DFT results

Q: What does GW (G0W0 from PBE) give for MoSeTe [P63mc, hexagonal] ((0001) plane strained biaxially by +0.5%)?
A: The calculated smallest direct gap is 1.588 eV.

Task: estimate the HSE06 result for Ba2HfO4 [I4/mmm, tetragonal].
Answer: calculated smallest direct gap 5.186 eV

Task: estimate the GW (G0W0 from PBE) result for InGaAlN3 [P3m1, trigonal] ((0001) plane strained biaxially by +1.5%).
Answer: calculated smallest direct gap 1.694 eV

Task: estimate the HSE06@PBE result for a sheet of InS (+1.5% biaxial strain in its plane).
Answer: calculated smallest direct gap 2.559 eV

Task: estimate the optB88-vdW result for Zn3SSeTe [Imm2].
Answer: calculated smallest direct gap 1.201 eV

Measurements on Ga3AlN4 (alloy, P63mc) find a band gap of 3.95 eV (film, 106 nm, 300 K, spectroscopic ellipsometry).
Task: estimate the WC result for Ga3AlN4 [P3m1, trigonal].
Answer: calculated smallest direct gap 2.075 eV

Q: What does GW (G0W0 from PBE) give for ZrSn2S6 [C2/m, monoclinic] ((001) plane strained biaxially by -2.25%)?
A: The calculated smallest direct gap is 2.211 eV.

Q: What does HSE06@PBE give for WMoO6 [P4mm, tetragonal] ((001) biaxial strain, ε_∥ = +2%, ε_⊥ = 0)?
A: The calculated smallest direct gap is 1.771 eV.

Task: estimate the WC result for InAlPSb [P-4m2, tetragonal].
Answer: calculated smallest direct gap 0.169 eV

Task: estimate the HSE06@PBE result for Mg2Hg3Zn3S8 [P3m1] (-1% biaxial strain in the (0001) plane).
Answer: calculated smallest direct gap 1.244 eV

Q: What does GW (G0W0 from PBE) give for zirconium germanate (ZrGeO4) [P4/nbm, tetragonal]?
A: The calculated smallest direct gap is 5.309 eV.

Q: What does GW (G0W0 from PBEsol) give for Ga2AlPAs2 [Imm2, orthorhombic] ((001) plane strained biaxially by +1%)?
A: The calculated smallest direct gap is 1.780 eV.